| Formula | Space group | System | Functional | Remark | Result | experiment |
|---|---|---|---|---|---|---|
| ordered Ge₀.₂₅Si₀.₇₅ | P3m1 | uniaxially strained by -0.5% along [0001] | GW (G0W0@PBE) | - | calculated bandgap energy 0.82 eV | - |
| AlCu | P3m1 | - | DFT (r2SCAN) | - | ρ_0λ within the basal plane 10.77 10⁻¹⁶ Ω m²; ρλ along the c-axis 10.91 10⁻¹⁶ Ω m² | - |
| TaMo₃ | Cmmm | - | DFT-PBEsol | - | electronic DOS in a window of about ±0.2 eV centered on the Fermi energy 0.467 states/eV per atom; average band velocity magnitude at E_F 7.157 10⁵ m/s; Drude plasma energy ħω_p averaged over directions 7.206 eV; bulk resistivity × MFP, directional mean 8.387 10⁻¹⁶ Ω m² | - |
| Cu₃Al₂RhO₆ | C2/m | - | HSEsol | - | calculated bandgap energy 3.16 eV | - |
| AlIn₂N₂P | I4̄m2 | - | SevenNet-0 (machine-learned potential) | doubtful: it relaxed to a cell whose proportions differ from the given one's by over 8% | mean atomic volume 16.8 Å³/atom | - |
| zinc-blende gallium(III) phosphide | - | -3% (111) biaxial strain | hybrid DFT (HSE06) | - | calculated E_g (direct) 2.962 eV | unstrained GaP (F-43m): smallest direct gap 2.88 eV |
| ordered GeS₀.₅Te₀.₅ | R3m | +1.5% (0001) biaxial strain | mBJ | - | calculated E_g (direct) 0.745 eV | - |
| 15R-carborundum | R3m | - | HSEsol | - | calculated E_g (direct) 4.250 eV | SiC (cubic, F-43m): smallest direct gap 6.0 eV (300 K) |
| InAl₂As₃ | I4̄m2 | - | DFT-PBEsol | - | hole effective mass m_h* harmonically averaged over directions 0.157 m_0 | - |
| VTa₃N₄ | P6̄m2 | - | DFT (LDA) | doubtful: it includes the strain energy of another functional's geometry | E_f -1.53 eV atom⁻¹ | - |
| ordered Sc₀.₅Al₀.₅N | P4/mmm | - | PBEsol on HSE06 bands+SOC | - | μ_h (300 K, directional average) 296.1 cm²/Vs; hole mobility within the (001) plane at 300 K 387.1 cm²/Vs; μ_h (∥ c, 300 K) 114.3 cm²/Vs; hole mobility parallel to the applied stress at 300 K 387.1 cm²/Vs; mean hole mobility transverse to the applied stress at 300 K 250.7 cm²/Vs | - |
| Cd₂ZnS₃ | I4̄m2 | - | DFT-PBEsol | doubtful | average electronic part of the relative permittivity 6.330; static refractive index n(0) averaged over directions 2.516 | - |
| cubic aluminium phosphide | - | - | DFT-PBE | - | E_f -0.68 eV atom⁻¹ | formation enthalpy -164.4 kJ/mol (zincblende, 298.15 K) |
| rock-salt SnTe | Fm-3m | - | hybrid DFT (HSE06) | doubtful: the step to a band edge, which was taken from another method's bands, may not hold here | calculated bandgap energy 0.00 eV | band gap 0.18 eV (NaCl type, at L) |
| AlBP₂ | P4̄m2 | -1.5% (110) biaxial strain | TASK | - | calculated bandgap energy 1.03 eV | - |
| rock-salt hafnium monocarbide | Fm3̄m | - | DFT (r2SCAN) | - | bulk modulus B 246 GPa | bulk modulus 242 GPa (room-temperature experiment of Brown et al. 1966) |